DFT results

When In5Al3N4Sb4 (space group R3m) is calculated with DFT (r2SCAN), the theoretical band gap is 0.0 eV.
When Nb7Co6 (space group R-3m) (at p = 8 GPa) is calculated with DFT (PBEsol), the theoretical band gap is 0.0 eV.
In experiments on SnS0.75Se0.25 (alloy, orthorhombic, Pnma), the smallest direct gap is 1.2 eV (film, UV-Vis transmission). We ran hybrid DFT (HSE06) on Sn4S3Se (space group Amm2) (at 6 GPa) and found that its theoretical band gap is 0.0 eV.
When Sc2TiIn (space group P4/mmm) (on the lattice of Sc2ZrIn) is calculated with DFT (PBEsol), the theoretical band gap is 0.0 eV.
Experimentally, AgGaSe2 (I-42d) has a band gap of 1.76 eV (single crystal, 295 K, optical absorption edge). We ran hybrid DFT (HSE06) on silver gallium selenide (space group Aem2) and found that its theoretical band gap is 0.4 eV.
We ran GW (G0W0 from HSE06) on MgGaF5 (space group C2/c) and found that its theoretical band gap is 10.6 eV.
When C4H6N4O3S2 (space group P-1) (at p = 2 GPa) is calculated with DD-r2SCANH, the theoretical band gap is 5.8 eV.
We ran M08-HX on Mg3Zn5S6Se2 (space group P3m1) and found that its theoretical band gap is 5.3 eV.
When AlB2N3 (space group Cm) (at p = 4.5 GPa) is calculated with HSE06@PBE, the theoretical band gap is 3.7 eV.
We ran r2SCAN+D3(BJ) on C12H16Cl2AuN4O2 (space group P-1) (+1.6% biaxial strain in the (001) plane, other dimensions held) and found that its theoretical band gap is 0.0 eV.
We ran rev-vdW-DF2 on NbSnS2Se2 (space group R3m) (at p = 3 GPa) and found that its theoretical band gap is 0.0 eV.
When Pb3Hg2S5 (space group I4/mmm) is calculated with DFT (r2SCAN), the theoretical band gap is 0.2 eV.
We ran DFT (r2SCAN) on Ta8NbV5 (space group Pm) (-3% uniaxial strain along [100]) and found that its theoretical band gap is 0.0 eV.
When AgHgSI (space group Pmma) (+1.6% biaxial strain in the (001) plane) is calculated with hybrid DFT (HSE06), the theoretical band gap is 2.4 eV.
When pseudowollastonite-type strontium metasilicate (ε_biax = -1% in the (010) plane) is calculated with hybrid DFT (HSE06), the theoretical band gap is 6.5 eV.
When MgMnCoPt (space group F-43m) is calculated with hybrid DFT (HSE06), the theoretical band gap is 0.0 eV.